Computed values

Sr2V2O7 [Cmc21]
functional: r2SCAN meta-GGA
r2SCAN gap without the coupling: 1.68 eV
experimental value: Sr2V2O7 (P-1): band gap 2.97 eV (powder, UV-visible absorption edge)

BaSb2O4 [#12]
functional: r2SCAN meta-GGA
r2SCAN gap without the coupling: 3.35 eV

gold indium telluride AuIn5Te8 [#5]
functional: r2SCAN meta-GGA
r2SCAN gap without the coupling: 0.39 eV
experimental value: AuIn5Te8 (alloy, P-42c): band gap 0.77 eV (UV-vis absorption)

barium tin fluoride Ba4SnF10 [#87]
functional: r2SCAN meta-GGA
r2SCAN gap without the coupling: 5.09 eV

YScOSe2 [P4/nmm]
functional: r2SCAN meta-GGA
r2SCAN gap without the coupling: 0.11 eV

β-quartz silica
functional: r2SCAN meta-GGA
r2SCAN gap without the coupling: 6.29 eV
experimental value: SiO2 (amorphous, fused silica): band gap 8.7 eV

mercury beryllium telluride Hg3BeTe4 [#215]
functional: r2SCAN meta-GGA
r2SCAN gap without the coupling: 0.54 eV

rhodium(III) oxide(II)
functional: r2SCAN meta-GGA
r2SCAN gap without the coupling: 0.98 eV
experimental value: Rh2O3 (I, R-3c): band gap 1.4 eV